## BiSbSe<sub>2</sub>Te, 2D form, +1% biaxial strain in its plane
HSE06@PBE results
theoretical smallest direct gap: 1.609 eV

## 27R-SiC in R3m
rev-vdW-DF2 results
theoretical smallest direct gap: 3.207 eV
experiment: SiC (3C, F-43m): smallest direct gap = 6.0 eV (298 K)

## AlN in P-6m2
r²SCANh results
theoretical smallest direct gap: 2.921 eV
experiment: AlN (F-43m): smallest direct gap = 5.93 eV (film, spectroscopic ellipsometry)

## NaLiTe<sub>2</sub> in P6<sub>3</sub>/mmc
HSEsol results
theoretical smallest direct gap: 0.777 eV

## CdSnS3 in R-3
LDA (VWN) results
theoretical smallest direct gap: 0.508 eV

## GeSi<sub>5</sub>C<sub>6</sub> in P3m1
HSE06@PBE results
theoretical smallest direct gap: 4.146 eV

## CsAu in Pm-3m, -1.5% uniaxial strain along [111]
optB88-vdW results
theoretical smallest direct gap: 1.588 eV

## pyrochlore In<sub>2</sub>Ge<sub>2</sub>O<sub>7</sub>, at 6 GPa
HSE06@PBE results
theoretical smallest direct gap: 3.338 eV
experiment: In2Ge2O7 (C2/m) at ambient pressure: band gap = 4.43 eV

## Ga7AlN8 in P-4m2
HSE06@PBE results
theoretical smallest direct gap: 3.251 eV

## SnSiO<sub>4</sub> in F-43m
GW (G0W0@PBE) results
theoretical smallest direct gap: 6.157 eV

## TaNbO<sub>5</sub> in Pmn2<sub>1</sub>, +2.4% biaxial strain in the (001) plane
DFT-PBE results
theoretical smallest direct gap: 2.972 eV

## Tl<sub>12</sub>NFBr<sub>8</sub> in P4/m, +1.5% shear strain between [001] and [100]
HSE06@PBE results
theoretical smallest direct gap: 1.679 eV

## HfSeS in P-3m1, +1.5% biaxial strain in the (0001) plane
PBE+D3(BJ) results
theoretical smallest direct gap: 0.969 eV

## PbCd6HgSe8 in Pm, +1.5% biaxial strain in the (001) plane, other dimensions held
DFT (LDA) results
theoretical smallest direct gap: 0.817 eV

## BaSn<sub>3</sub>O<sub>4</sub>, 2D form
DFT-PBE results
theoretical smallest direct gap: 1.791 eV

## AlGaO<sub>3</sub> in R3c, +3.6% biaxial strain in the (0001) plane
GW (G0W0@PBEsol) results
theoretical smallest direct gap: 5.550 eV
experiment: AlGaO3 (alloy, R-3c): band gap = 6.45 eV (film, XPS energy-loss onset)